Computed values

Compound  Symmetry  Method  Result  experiment
zinc-blende copper monobromide  -  PBE+D3  a 5.626 angstrom  a = 5.68 Å (cubic)
Ni3V2O8  Cmce  RPBE  a 6.009 angstrom; b-axis lattice constant 11.608 angstrom; lattice parameter c 8.358 angstrom  a = 5.932, b = 11.385, c = 8.239 Å (299 K, diffraction, on the paper's own axes)
Pb7O4(BO3)Br3  C2/c  PBE+D3  a 16.266 angstrom; b-axis lattice constant 8.986 angstrom; lattice parameter c 21.399 angstrom; unit cell parameter beta 96.94 degrees  -
inverse Heusler Fe2CoSi  F-43m  revTPSS  a 5.534 angstrom  a = 5.64 Å (polycrystal, 295 K, powder X-ray diffraction)
MnP-type PtGe  Pnma  r2SCAN+D3  a 5.741 angstrom; b-axis lattice constant 3.694 angstrom; lattice parameter c 6.094 angstrom  a = 5.732, b = 3.701, c = 6.088 Å (diffraction, on the paper's own axes)
Cs2CrO4  Pnma  r2SCAN+D3  a 8.398 angstrom; b-axis lattice constant 6.256 angstrom; lattice parameter c 11.134 angstrom  a = 8.363, b = 6.226, c = 11.135 Å (diffraction, on the paper's own axes)
CaMg2Bi2  P-3m1  MS2  a 4.750 angstrom; lattice parameter c 7.630 angstrom  a = 4.724, c = 7.651 Å (173 K, diffraction)
δ-Er2S3  P21/m  revPBE  a 10.181 angstrom; b-axis lattice constant 4.028 angstrom; lattice parameter c 17.705 angstrom; unit cell parameter beta 98.60 degrees  -